{"compound": "U2AsN2", "space_group": "I4/mmm", "method": "r²SCAN", "volume [Å³ per atom]": 17.3}
{"compound": "TlZr2O5F", "space_group": "Cm", "method": "r2SCANh", "volume [Å³ per atom]": 12.1}
{"compound": "Ru2SiS4", "space_group": "Fd-3m", "method": "r²SCAN", "volume [Å³ per atom]": 16.9}
{"compound": "LiCuFe2S4", "space_group": "P-1", "method": "r²SCAN", "volume [Å³ per atom]": 19.0}
{"compound": "ThO2", "space_group": "Fm-3m", "method": "HSE", "volume [Å³ per atom]": 14.5, "experiment": "volume 14.63 Å³/atom (diffraction)"}
{"compound": "BeB2N2", "space_group": "P3m1", "method": "r²SCAN", "volume [Å³ per atom]": 6.5}
{"compound": "BaCrO2", "space_group": "Cmcm", "method": "r²SCAN", "volume [Å³ per atom]": 16.8}
{"compound": "Li3BaCuSe3", "space_group": "Cmme", "method": "r2SCAN+rVV10", "volume [Å³ per atom]": 20.2}
{"compound": "Sr2MnOsO6", "space_group": "P4/m", "method": "r²SCAN", "volume [Å³ per atom]": 11.9}
{"compound": "NaCdI3", "space_group": "Fmmm", "method": "HSE", "volume [Å³ per atom]": 64.9}
{"compound": "SrHgO2", "space_group": "R-3m", "method": "GGA-PBE", "volume [Å³ per atom]": 20.9, "experiment": "SrHgO2 (P3221): volume 20.14 Å³/atom (diffraction)"}
{"compound": "La2CoReO6", "space_group": "P2_1/c", "method": "r²SCAN", "volume [Å³ per atom]": 12.7}
{"compound": "GdRu4Sn4Sb2", "space_group": "I-42m", "method": "r²SCAN", "volume [Å³ per atom]": 21.0}
{"compound": "KOH·2H2O", "space_group": "Amm2", "method": "r2SCAN+rVV10", "volume [Å³ per atom]": 10.8}
{"compound": "Hf3TiTe2", "space_group": "C2/m", "method": "GGA-PBEsol", "volume [Å³ per atom]": 22.3}
{"compound": "AsIO6", "space_group": "R3", "method": "r2SCAN+rVV10", "volume [Å³ per atom]": 12.5}